First-principles data

rhombohedral HfGe₃Si₂N₈ (R3m, No. 160) / optB88-vdW / theoretical max. energy gap near E_F: 1.917 eV / theoretical gap between the highest occupied and lowest unoccupied levels: 1.917 eV
monoclinic Pb₂Ti₄O₉F₂ (C2/m, No. 12), neutral V_Ti defect (next to 1 F and 5 O), 34-atom host supercell / r²SCAN / theoretical max. energy gap near E_F: 1.193 eV / theoretical gap between the highest occupied and lowest unoccupied levels: 0.235 eV; vs experiment: undoped Pb2Ti4O9F2 (C2/m): optical gap 3.0 eV (at an unstated temperature, by diffuse reflectance spectroscopy)
monoclinic Ag₂In₂SiS₆ (Cc, No. 9), Ga_Si defect, 1 of 4 replaced / LDA / theoretical max. energy gap near E_F: 0.693 eV / theoretical gap between the highest occupied and lowest unoccupied levels: 0.000 eV; vs experiment: undoped Ag2In2SiS6 (Cc): optical gap 2.0 eV (single crystal, 300 K, at fixed absorption level 300 cm-1, optical transmission)
orthorhombic discandium trisulfide (Fddd, No. 70) / mTASK / theoretical max. energy gap near E_F: 2.287 eV / theoretical gap between the highest occupied and lowest unoccupied levels: 2.287 eV; vs experiment: band gap 2.8 eV
Ca2CdAs2 (Cmc21), neutral Ca vacancy (5-fold site), 30-atom cell / HSE06 / theoretical max. energy gap near E_F: 1.529 eV / theoretical gap between the highest occupied and lowest unoccupied levels: 0.000 eV; vs experiment: undoped Ca2CdAs2 (Cmc21): band gap 1.0 eV (UV/vis absorption)
monoclinic InGa₅P₂As₄ (Cm, No. 8), neutral V_Ga defect (site 4 of 5), 36-atom host supercell / r2SCAN+D3(BJ) / theoretical max. energy gap near E_F: 0.971 eV / theoretical gap between the highest occupied and lowest unoccupied levels: 0.000 eV
scheelite-type strontium molybdate(VI) (I4₁/a, No. 88), Hf_Sr defect, 1 of 4 replaced / HSE06 / theoretical max. energy gap near E_F: 2.647 eV / theoretical gap between the highest occupied and lowest unoccupied levels: 1.065 eV / total spin moment m_s of the cell: 2 μB / maximum site-projected spin moment: 0.755 μB
alpha-rhombohedral elemental boron, Sn_B defect (6-fold site), 1 of 48 replaced / HLE17 / theoretical max. energy gap near E_F: 1.220 eV / theoretical gap between the highest occupied and lowest unoccupied levels: 0.000 eV; vs experiment: undoped B (β-rhombohedral, R-3m): band gap 1.5 eV (approximate)